First-principles data

Compound; Symmetry; Method; Remark; Calculated E_g [eV]; expt.
Ce1 S6 Sb2 Tl2; C2/m, #12; DFT-HSE06; -; 1.54; -
Cu2 Eu1 K1 Te4; P4mm, #99; DFT-HSE06; -; 0.00; -
calcium zinc oxysulfide (CaZnOS); Pca2_1, #29; DFT-HSE06; -; 3.69; CaZnOS (P63mc): band gap = 3.7 eV (experimental value quoted from Sambrook et al. 2007)
In2 O6 Sn1 Zn1; R3, #146; GW (G0W0 from r²SCAN); -; 3.32; -
F6 Li1 Na1 Te1; P4_2nm, #102; DFT-HSE06; -; 5.39; -
Au3 In1 Pd12; P4/mmm, #123; DFT-HSE06; -; 0.00; -
C8H24F6N7NiP; P-1, #2; DFT-HSE06; -; 4.75; -
Cs2 F6 Na1 Sm1; Fm-3m, #225; DFT-r2SCAN; 4f levels left out; 7.90; -
KUO2(SO4)(OH)·H2O; P2_1/c, #14; DFT-HSE06; -; 4.46; -
Ni2 Pt1 Ru1; I-4m2, #119; DFT-HSE06; -; 0.00; -
C1 N4 Ti5; Immm, #71; DFT-HSE06; -; 0.00; -
Co1 K2 O8 Si3; P1, #1; r²SCAN+U; -; 3.55; -
Al3 Fe4 Nb1; P4/mmm, #123; DFT-HSE06; -; 0.00; -
Bi1 Mg4 Pd5; P4/mmm, #123; DFT-r2SCAN; -; 0.00; -
PrSF; P4/nmm; DFT-HSE06; 4f levels left out; 2.17; optical gap = 2.6 eV (tetragonal, PbFCl type, diffuse reflectance)
Al2 Cu2 S3 Te1; C2, #5; DFT-HSE06; -; 2.38; -
Na2 Pu1 Se4 Ti1; P2/m, #10; DFT-r2SCAN; -; 0.00; -
Ba3TiP3; Cmce; DFT-HSE06; -; 0.00; -
Na2 O7 Sr1 U2; I4/mmm, #139; DFT-HSE06; -; 3.81; -
Bi2 Br1 Er1 O4; P4/mmm, #123; GW (G0W0 from r²SCAN); 4f levels left out; 2.80; -
F12 Ru1 Tl6; P-1, #2; DFT-r2SCAN; -; 0.85; -
CsPb(BF4)3; Cm; DFT-r2SCAN; -; 7.57; -
Br6 Cs3 Na1 Rb2; C2/m, #12; r²SCAN+rVV10; -; 4.72; -
Fe2Ir; Cmcm; DFT-r2SCAN; -; 0.00; -